compound	space group	case	method	remark	result	measured
MnCo4	I4/m	-	DFT-PBEsol	doubtful	cell volume per atom 10.3 A^3/atom	-
Ta5Ni	C2/m	-	DFT-r2SCAN	-	calculated bandgap energy 0.00 eV	-
Y2CuAu	Fm-3m	-	DFT-r2SCAN	without LO-TO splitting	top zone-centre optical mode 165 1/cm	-
Li3AgIn2Cl6	C2	-	DFT-r2SCAN	-	density 3.389 g/cm³; ⟨d_NN⟩ 2.561 Å; unit cell dimension a 6.671 Å; cell length b 12.99 Å; lattice constant c 6.692 Å; conventional-cell β 105.2 degrees	-
AuInSn	Pmn21	-	DFT-PBEsol	-	speed of sound (longitudinal, polycrystalline) 2.992 km/s; shear sound speed (polycrystalline) 1.330 km/s; Debye temperature from elastic wave velocities 155.1 K	-
Sc2HfO5	C2/c	-	DFT-r2SCAN	-	ΔH_f -3.80 eV per atom	-
Bi2O2Te	I4/mmm	biaxially strained by -1.6% in the (001) plane	MACE-MPA-0 (machine-learned potential)	-	lowest ω_opt(Γ) (< 0 if imaginary) 42.30 1/cm	-
Zr5AlC2	P-6m2	-	PET-OMAD-S (machine-learned potential)	-	G_VRH 54.55 GPa; Young's modulus E in the Hill approximation 139.9 GPa; elastic tensor component C11 210.0 GPa; elastic tensor component C12 70.09 GPa; elastic tensor component C13 60.81 GPa; elastic tensor component C33 166.0 GPa	-
CaZnO2	P-4m2	-	r²SCAN-L	-	directional harmonic mean hole mass ⟨1/m_h*⟩⁻¹ 3.466 mₑ	-
CaPdH6	R-3m	-	PET-MAD-S 1.6 (machine-learned potential)	-	G_VRH 27.19 GPa; Young's modulus E in the Hill approximation 67.29 GPa; elastic tensor component C11 81.48 GPa; elastic tensor component C12 20.47 GPa; elastic tensor component C13 21.73 GPa; elastic tensor component C33 94.43 GPa	-
zinc-blende ZnSe	F-43m	+2.25% uniaxial strain along [110]	mBEEF	-	cell volume per atom 23.3 A^3/atom	unstrained ZnSe (F-43m): volume = 22.55 Å³/atom (diffraction)
Ga2SiO5	Cmcm	-	DFT-HSE06	-	cell volume per atom 10.0 A^3/atom	-
Sc2Au2CuZnAl2	P-4m2	-	DFT-HSE06	-	ΔH_f -0.60 eV per atom	-
Ta2W	C2/m	-	DFT-PBEsol	-	lowest ω_opt(Γ) (< 0 if imaginary) 119.0 1/cm	-
RuO4	C2/c	under an applied pressure of 1.5 GPa	HSE06+D3	-	cell volume per atom 14.7 A^3/atom	-
LaYV2O8	I-4	biaxially strained by -1% in the (100) plane	HISS	-	calculated bandgap energy 5.10 eV	-
KNbO3	Amm2	under +1.12% shear between [001] and [100]	DFT-r2SCAN	without LO-TO splitting	top zone-centre optical mode 605 1/cm	unstrained KNbO3 (orthorhombic perovskite, Amm2): highest zone-centre phonon = 601 cm⁻¹ (ceramic, Raman)
Ga2SeTe2	Cc	-	DFT-PBEsol	-	calculated direct band gap 0.972 eV	Ga2SeTe2 (defect zincblende, vacancies without long-range order, F-43m): band gap = 1.27 eV (optical transmission and reflectance)
Mg2Ta2O7	Fd-3m	-	DFT-PBEsol	doubtful	directional harmonic mean hole mass ⟨1/m_h*⟩⁻¹ 1.353 mₑ	-
TaRu5	P4/mmm	on the lattice of TaCu5	DFT-PBEsol	-	density of states within about 0.2 eV of the Fermi energy 0.995 states/eV per atom; orientationally averaged unscreened plasma frequency 7.678 eV; ab-plane unscreened plasma frequency 8.377 eV; c-axis unscreened plasma energy 6.042 eV; ρ × λ (directional average) 4.883 10⁻¹⁶ Ω m²; in-plane ρλ product 4.012 10⁻¹⁶ Ω m²	-
Sc2SbAsO6	R3m	biaxially strained by +0.8% in the (10-10) plane	DSH	-	calculated bandgap energy 6.22 eV	-
V3GaO6	R3	at the lattice parameters of ScV3O6	SOGGA	-	density of states within about 0.2 eV of the Fermi energy 0.739 states/eV per atom; DOS spin polarization near E_F 99.67 %; maximum local spin moment 1.873 μB	-
NaAlSe2	C2	+1.2% uniaxial deformation along [010]	DFT-r2SCAN	-	calculated direct band gap 3.371 eV	-
Ir2Si	Fm-3m	-	DFT-HSE06	-	density of states within about 0.2 eV of the Fermi energy 0.591 states/eV per atom; average v_F 8.312 10⁵ m/s; G_VRH 50.56 GPa; Young's modulus E in the Hill approximation 143.1 GPa; Poisson's ratio from the Hill-averaged bulk and shear moduli 0.415; speed of sound (longitudinal, polycrystalline) 4.724 km/s	-
Cd2Zn2SeTe3	R3m	-	DFT-PBEsol	-	lowest ω_opt(Γ) (< 0 if imaginary) 24.20 1/cm	-
BaHfV2O8	P-3m1	biaxially strained by +1% in the (10-10) plane	DFT-PBEsol	-	cell volume per atom 16.5 A^3/atom	-
Cs2Cu2Cl2IBr	Amm2	+4.5% uniaxial strain along [001], other dimensions held	DFT-r2SCAN	-	lowest ω_opt(Γ) (< 0 if imaginary) 35.48 1/cm	-
Au2AsPS8	C2	-	DFT-PBEsol	-	Debye temperature from elastic wave velocities 186.8 K	-
BaNiSn3	I4mm	-	DFT-PBEsol	-	density of states within about 0.2 eV of the Fermi energy 0.362 states/eV per atom; orientationally averaged unscreened plasma frequency 4.170 eV; ab-plane unscreened plasma frequency 4.426 eV; c-axis unscreened plasma energy 3.604 eV; ρ × λ (directional average) 18.96 10⁻¹⁶ Ω m²; in-plane ρλ product 17.03 10⁻¹⁶ Ω m²	-
W3Ni2	C2/m	-	DFT-HSE06	without LO-TO splitting	top zone-centre optical mode 268 1/cm	-
B1 ZrN	-	-2.4% uniaxial deformation along [001]	PET-OMat-S (machine-learned potential)	-	total energy per atom referenced to zero strain 10.65 meV/atom; σ (uniaxial, tension positive) -12.25 GPa	-
CaIrAu	Imma	-	DFT-PBEsol	-	density of states within about 0.2 eV of the Fermi energy 0.760 states/eV per atom; G_VRH 54.67 GPa; Young's modulus E in the Hill approximation 144.8 GPa; orientationally averaged unscreened plasma frequency 3.524 eV; ρ × λ (directional average) 14.72 10⁻¹⁶ Ω m²; Poisson's ratio from the Hill-averaged bulk and shear moduli 0.324	-